{"compound": "B11 TiCu", "system": "(001) slab, 5.8-Å-thick slab", "method": "DFT (LDA)", "remark": "doubtful: it includes the strain energy of another functional's geometry", "γ_surf [J/m^2]": 3.0}
{"compound": "fcc Co", "system": "(111) slab, 10.2-Å-thick slab", "method": "DFT (LDA)", "remark": "doubtful: it includes the strain energy of another functional's geometry", "γ_surf [J/m^2]": 2.7, "expt.": "Co (Fm-3m): mean surface energy 2.282 J/m² (high temperature, near melting point)"}
{"compound": "α-WB", "space_group": "I4_1/amd", "system": "(110) slab, 6.6-Å-thick slab", "method": "DFT (LDA)", "γ_surf [J/m^2]": 2.8}
{"compound": "ZnSiN2", "space_group": "R-3m", "system": "(11-20) slab, 7.1-Å-thick slab", "method": "DFT (LDA)", "CBM depth below vacuum [eV]": 4.4}
{"compound": "PbSn2SSe2", "space_group": "P-3m1", "system": "(10-10) slab, 14.5-Å-thick slab", "method": "DFT-PBE", "γ_surf [J/m^2]": 0.3}
{"compound": "MnFe2NiB2", "space_group": "Fmm2", "system": "Cu substituting for Mn, 1 in 6", "method": "DFT (LDA)", "density of states N(E) averaged over approximately EF ± 0.4 eV [states/eV per atom]": 0.898, "spin polarisation in the vicinity of the Fermi level [%]": 2.20, "cell spin magnetic moment [Bohr magnetons]": 25.34, "largest atomic spin magnetic moment [Bohr magnetons]": 1.922}
{"compound": "In2GaAs3", "space_group": "P3m1", "system": "(11-20) slab, 6.3-Å-thick slab", "method": "DFT-PBEsol", "ionization potential [eV]": 5.0}
{"compound": "Na4BaSrCd2Sb4", "space_group": "Pm", "method": "DFT-PBEsol", "bulk modulus B0 [GPa]": 31}
{"compound": "VSi2", "system": "(0001)-oriented film, film thickness ~10 Å", "method": "WC", "density of states N(E) averaged over approximately EF ± 0.2 eV [states/eV per atom]": 0.691, "spin polarisation in the vicinity of the Fermi level [%]": -7.83, "largest atomic spin magnetic moment [Bohr magnetons]": 0.845}
{"compound": "LaY3P4", "space_group": "I4/mmm", "method": "DFT-PBE", "V/N [Å3/atom]": 24}
{"compound": "BaSrTi2O6", "space_group": "Fm-3m", "method": "revPBE", "remark": "doubtful: it includes the strain energy of another functional's geometry", "excess enthalpy over a mechanical mixture of I4/mcm SrTiO3 and I4/mcm BaTiO3 [meV/atom]": 6.074}
{"compound": "WIr3O8", "space_group": "Immm", "method": "DFT-PBE", "lattice parameter a [Å]": 6.313, "cell length b [Å]": 6.473, "unit-cell parameter c [Å]": 6.552}
{"compound": "Al5P4As", "space_group": "I-4", "system": "(100) slab, 17.4-Å-thick slab", "method": "DFT-PBEsol", "mean NN distance [Å]": 2.359, "distance between the top and bottom atomic planes of the slab [Å]": 16.63, "minimum interatomic distance [Å]": 2.298}
{"compound": "SnO2", "space_group": "I4/m", "system": "(100) slab, 5.4-Å-thick slab", "method": "DFT-PBE", "CBM depth below vacuum [eV]": 6.7, "expt.": "SnO2 (P42/mnm): electron affinity 4.45 eV"}
{"compound": "zinc-blende SiGe", "system": "(110) slab, hydrogen-terminated film, 7.9 Å thick", "method": "DFT-r2SCAN", "remark": "doubtful: it includes the strain energy of another functional's geometry", "surface formation energy with respect to the bulk and H2 molecules [J/m^2]": 0.230}
{"compound": "InAlO3", "space_group": "R3m", "system": "(11-20) slab, 8.1-Å-thick slab", "method": "DFT-r2SCAN", "CBM depth below vacuum [eV]": 4.6}
{"compound": "Cs2HF", "space_group": "R-3m", "method": "DFT-PBE", "remark": "without LO-TO splitting", "highest phonon wavenumber at q = 0 (without LO–TO splitting) [cm⁻¹]": 592}
{"compound": "Ba2TiNbO6", "space_group": "P4/mmm", "method": "r²SCAN+SOC", "density of states N(E) averaged over approximately EF ± 0.4 eV [states/eV per atom]": 0.224}
{"compound": "Al3BN4", "space_group": "P-42m", "system": "neutral interstitial Al (Al_i), 32-atom simulation cell, +2.4% equibiaxial strain parallel to (001)", "method": "DFT-PBE", "calculated largest eigenvalue gap in the neighborhood of the Fermi level [eV]": 1.556, "calculated gap between the highest occupied and lowest unoccupied levels [eV]": 0.000}
{"compound": "WO2", "space_group": "P6_3/mmc", "system": "2D sheet, 1-layer", "method": "rev-vdW-DF2", "mean NN distance [Å]": 2.051, "separation of the outermost nuclei along the surface normal [Å]": 2.478, "lattice parameter a [Å]": 2.830}
{"compound": "rock-salt NaBr", "space_group": "Fm-3m", "system": "(110) surface, 16.7 Å film", "method": "DFT-PBEsol", "CBM depth below vacuum [eV]": 2.3, "expt.": "NaBr (Fm-3m): electron affinity 0.4 eV (experimental parameter quoted from the review by Poole et al.)"}
{"compound": "NaSb3F10", "space_group": "P6_3", "system": "substitutional As on the Sb site (As_Sb), substitution level 1/6", "method": "DFT-PBE", "lattice parameter a [Å]": 8.399, "unit-cell parameter c [Å]": 8.138, "average distance from the impurity site to the 3 nearest atoms [Å]": 1.790, "atomic volume change ΔΩ/Ω0 [%]": 0.578}
{"compound": "rock-salt ZnO", "space_group": "Fm-3m", "system": "(110) surface, 9.0 Å film", "method": "DFT-r2SCAN", "ionization potential [eV]": 5.3, "expt.": "ZnO (P63mc): ionisation energy 7.82 eV (photothreshold)"}
{"compound": "CaFeCoAs2", "space_group": "I-4m2", "method": "MACE-MPA-0 (machine-learned potential)", "remark": "doubtful: it relaxed to a cell whose proportions differ from the given one's by over 8%", "G_VRH [GPa]": 45.62, "isotropic Young's modulus in the Voigt–Reuss–Hill (VRH) scheme [GPa]": 114.8, "elastic tensor component C11 [GPa]": 181.3, "elastic tensor component C12 [GPa]": 43.10, "elastic tensor component C13 [GPa]": 51.98, "elastic tensor component C33 [GPa]": 89.69}